DFT results

Compound  Symmetry  Case  Theory  Remark  Result  experiment
Na3AlP2  C2/c  -  LDA  -  me* 0.20 mₑ  -
wurtzite gallium(III) phosphide  P6_3mc  (0001) biaxial strain, ε∥ = +3%, ε⊥ = 0  GGA-PBEsol  -  elastic strain energy 22.47 meV per atom; mean in-plane stress σ∥ (positive = tensile) 5.403 GPa  -
ordered InTe0.5S0.5  Ima2  -  r²SCAN  -  formation energy -0.5 eV per atom  -
MoReTe4  P-6m2  -  r²SCAN  -  density of states N(E) averaged over approximately EF ± 0.2 eV 0.318 states/eV per atom; DOS spin polarization near EF 78.81 %; largest single-site spin moment (m_max) 1.009 μB  -
rock-salt scandium monosulfide  Fm-3m  biaxially strained by +0.75% in the (110) plane  r²SCAN  -  density of states N(E) averaged over approximately EF ± 0.2 eV 0.523 states/eV per atom; average Fermi velocity 7.358 10⁵ m/s; elastic strain energy 1.016 meV per atom; mean in-plane stress σ∥ (positive = tensile) 1.427 GPa  -
La2Ru3Fe3Si4  P2/m  -0.5% [010] uniaxial strain  GGA-PBEsol  -  a 5.293 angstrom; lattice parameter b 7.175 angstrom; cell parameter along the c axis 5.443 angstrom; ρ 7.776 g/cc; average distance from each atom to its closest neighbor 2.477 angstrom; minimum distance from La to its nearest neighbors 3.132 angstrom  -
WReO6  P4/mmm  biaxially strained by -3% in the (110) plane  PET-MAD-S 1.6 (machine-learned potential)  -  volume 13 Å³ per atom  -
Rb3Cl2Br  P-6m2  +1.2% [0001] uniaxial strain  MACE-MPA-0 (machine-learned potential)  -  elastic strain energy 0.511 meV per atom; tension-positive uniaxial stress 0.351 GPa  -
TaSbO5  I4mm  -  GGA-PBE  -  ρ 4.791 g/cc; average distance from each atom to its closest neighbor 1.915 angstrom; a 5.337 angstrom; cell parameter along the c axis 9.314 angstrom; Sb-site bond length averaged over the 5 nearest neighbours 1.936 angstrom  -
In2NAs  P-4m2  pressurized to 4 GPa  HSEsol  -  computed energy gap 0.0 eV  -
ScTlGe  F-43m  -  PET-MAD-S 1.6 (machine-learned potential)  without LO-TO splitting  highest phonon wavenumber at q = 0 (without LO–TO splitting) 157 cm^-1  -
demicheleite-(Cl) (bismuth sulfide chloride)  Pnma  +2% [010] uniaxial strain  PET-MAD-S 1.6+D3(BJ) (machine-learned potential)  -  volume 26 Å³ per atom  unstrained BiSCl (Pnma): volume 25.33 Å³/atom (diffraction)
Cs2Ca2Cl5Br  Cmmm  -  rev-vdW-DF2  -  volume 32 Å³ per atom  -
ordered W0.5Mo0.5Si2  Cmme  biaxially strained by +2% in the (010) plane  CHGNet 0.3.0 (machine-learned potential)  -  elastic strain energy 6.260 meV per atom; mean in-plane stress σ∥ (positive = tensile) 3.715 GPa  -
Zn7S6Se  Imm2  -  r²SCAN  -  reciprocal of the direction-averaged inverse hole effective mass 0.456 mₑ  -
Li3CrB2O6  P2_1/c  -  PBE+U  -  formation energy -2.6 eV per atom  -
Zn2HfGeO6  R3  -  SevenNet-l3i5+D3(BJ) (machine-learned potential)  without LO-TO splitting  highest phonon wavenumber at q = 0 (without LO–TO splitting) 725 cm^-1  -
MnAlBO4  Ccc2  -  PBE+U  -  largest single-site spin moment (m_max) 4.650 μB  -
PtNi6  R-3m  opposite spins on successive (11-20) layers  GGA-PBE  -  largest single-site spin moment (m_max) 0.213 μB; total energy relative to the FM-initialised calculation 61.28 meV per Ni atom  -
GeSn2N4  P2_1/m  biaxially strained by +1% in the (001) plane  GGA-PBE  -  distance from nitrogen to the furthest atom in its first coordination sphere 2.080 angstrom; out-of-plane strain normal to (001) -0.992 %  -
GeO2 (germanium oxide)  P6_222  pressurized to 6 GPa  PW91  -  volume 16 Å³ per atom  GeO2 (P42/mnm) at ambient pressure: volume 9.20 Å³/atom (diffraction)
ordered Zn2Sb0.5As0.5  P4mm  -  GGA-PBE  -  volume 20 Å³ per atom  -
TlBiCr2O6  Pmm2  -  r²SCAN  -  volume 13 Å³ per atom  -
B1 gallium(III) nitride  -  -  GGA-PBE  without LO-TO splitting  highest phonon wavenumber at q = 0 (without LO–TO splitting) 213 cm^-1  GaN (F-43m): highest zone-centre phonon 552 cm⁻¹